cubic NaCaP [F-43m, no. 216] / MS0 / formation energy per atom -0.93 eV atom⁻¹
tetragonal Ba2TaSnO6 [P4/mmm, no. 123], +1.5% uniaxial strain parallel to [110] / HSE / atomic volume 14.6 Å3/atom
tetragonal Sr2MgZnN [P4/mmm, no. 123] / HSE / formation energy per atom -0.27 eV atom⁻¹
C15 TaCo2 [Fd-3m] / mBEEF / net magnetic moment μ 0.95 Bohr magnetons per atom
tetragonal TaVGe [P4/nmm, no. 129] / GGA-PBEsol (remark: doubtful: the cell is unstable against strain in DFT) / second-order elastic constant C11 229.9 GPa / second-order elastic constant C12 248.7 GPa / second-order elastic constant C13 134.6 GPa / second-order elastic constant C33 375.3 GPa / second-order elastic constant C44 97.01 GPa
tetragonal MgPt6Ga [P4/mmm, no. 123] / HSE / DOS near E_F (about ±0.2 eV) 0.535 states/eV per atom
trigonal SrCoO6Br [P312, no. 149], +1% uniaxial strain parallel to [0001] / r²SCAN / unit-cell edge length a 4.866 Å / length of lattice vector c 5.495 Å / density ρ 4.752 g/cm³ / mean nearest-neighbor separation 1.901 Å / shortest O–neighbor distance in the first coordination shell 1.818 Å / longest O–neighbour distance in the first coordination sphere 1.872 Å
tetragonal Ca2PdSn [P4/mmm, no. 123] / HSE / calculated energy gap 0.00 eV
orthorhombic gallium monoxide (GaO) [Imm2, no. 44] / r2SCAN+D3(BJ)-ATM / orientationally averaged electronic relative permittivity ε_r,∞ 4.092 / static refractive index n(0) averaged over directions 2.023
HfTaNiSi3 [Amm2] / vdW-DF3-opt2 / DOS near E_F (about ±0.2 eV) 0.497 states/eV per atom
monoclinic SnSeS4 [P2/m, no. 10] / r²SCAN / calculated energy gap 1.21 eV
AgInGeO4 [I-4] / evGW0@r2SCAN / calculated energy gap 2.62 eV
rhombohedral Cu3InSnSe2 [R-3m, no. 166] / GGA-PBEsol / density ρ 7.472 g/cm³ / mean nearest-neighbor separation 2.498 Å / unit-cell edge length a 5.637 Å / length of lattice vector c 14.10 Å / ⟨d_NN⟩ (Cu site, 2-fold coordination) 2.361 Å
cubic MnFe3 [Pm-3m, no. 221] / GGA-PBEsol (remark: doubtful; without LO-TO splitting) / maximum zone-center phonon frequency (no LO-TO splitting) 255 cm⁻¹
chalcopyrite ZnSnAs2 [I-42d], -1.6% uniaxial strain along [001] / GGA-PBEsol (remark: doubtful: differences from other cells or methods may come from unequal k-meshes, smearings or other settings) / lowest optical phonon frequency at Γ (imaginary shown as negative) 58.07 cm⁻¹
trigonal B2Al4P3As3 [P3m1, no. 156] / GGA-PBEsol / Debye temperature from elastic constants 470.9 K
rhombohedral Mg2Pd3Sn2 [R3m, no. 160] / HSE / formation energy per atom -0.78 eV atom⁻¹
tetragonal ZrGe5Ta2C2 [I4/mmm, no. 139] / GGA-PBEsol (remark: doubtful: the cell and its end members may not have kept one structure) / mixing energy relative to Zr3TaC and Ge3TaC in the Pm-3m structure -121.3 meV per atom
monoclinic VWCN [Pm, no. 6] / MACE-MPA-0 (machine-learned potential) / atomic volume 9.6 Å3/atom
rhombohedral ordered PbSnSe0.5Te1.5 [R3m, no. 160] / PBEsol0 / calculated energy gap 1.01 eV
orthorhombic Ru7Pt [Fmm2, no. 42] / GFN1-xTB (tight binding) / atomic volume 14.5 Å3/atom
A15 Zr3Au [Pm-3n] / optB88-vdW / calculated energy gap 0.00 eV; vs expt.: band gap = 0 eV (a metal, no gap)
rhombohedral Ge6SiC [R3m, no. 160], -0.5% uniaxial strain parallel to [0001] / r²SCAN / lowest optical phonon frequency at Γ (imaginary shown as negative) 58.89 cm⁻¹
tetragonal cuprous aluminum chloride (CuAlCl4) [I-4, no. 82] / rVV10 (remark: doubtful: it relaxed to a cell whose proportions differ from the given one's by over 8%) / atomic volume 23.6 Å3/atom; vs expt.: CuAlCl4 (Pna21): volume = 25.06 Å³/atom (293 K, diffraction)